First-principles data

When Cs (Im-3m) (+1.5% biaxial strain in the (111) plane) is calculated with PBE+SOC, the volume is 84 Å³ per atom. In experiments on unstrained Cs (Im-3m), the volume is 110.45 Å³/atom (5 K, diffraction).
When trigonal CoAg2Al5 (P-3m1) (+1.6% [0001] uniaxial strain) is calculated with DFT (PBE), the net magnetic moment is 0.1 μB per atom.
When trigonal Hf3S5Se (P3m1) is calculated with PBE+D3(BJ), the lowest optical phonon at the zone centre (negative if imaginary) is 21.03 cm⁻¹.
When trigonal SnHg2SeTe2 (P-3m1) is calculated with DFT (r2SCAN), the volume is 28 Å³ per atom.
When Cd3SeTe2 (Imm2) (+0.75% biaxial strain in the (010) plane) is calculated with DFT (r2SCAN), the volume is 33 Å³ per atom.
When monoclinic Nb3V3S8 (Pm) is calculated with DFT (PBEsol), the volume is 17 Å³ per atom.
We ran DFT (PBEsol) on hexagonal ordered InGa0.5Al0.5O3 (P-6m2) and found that its volume is 11 Å³ per atom.
When orthorhombic TiTaAl2 (Pmmm) (P = 3 GPa) is calculated with DFT (PBEsol), the volume is 16 Å³ per atom.
We ran DFT (PBE) on monoclinic ordered Ge0.5Sn2.5N4 (Pm) and found that its calculated band gap is 0.5 eV.
We ran PBE+D3 on rhombohedral BiSbSeTe2 (R3m) (P = 6 GPa) and found that its volume is 28 Å³ per atom.
We ran DFT (LDA) on cubic dilithium sulfide (+3.6% equibiaxial strain in (110)) (remark: without LO-TO splitting) and found that its highest zone-center phonon frequency is 388 cm⁻¹. In experiments on unstrained Li2S (Fm-3m), the highest zone-centre phonon is 373 cm⁻¹ (powder, Raman spectroscopy).
When trigonal InBPSb (P3m1) is calculated with DFT (PBE) (remark: doubtful: the gap is so narrow that the bands may be inverted), the mean electron effective mass is 0.28 electron masses.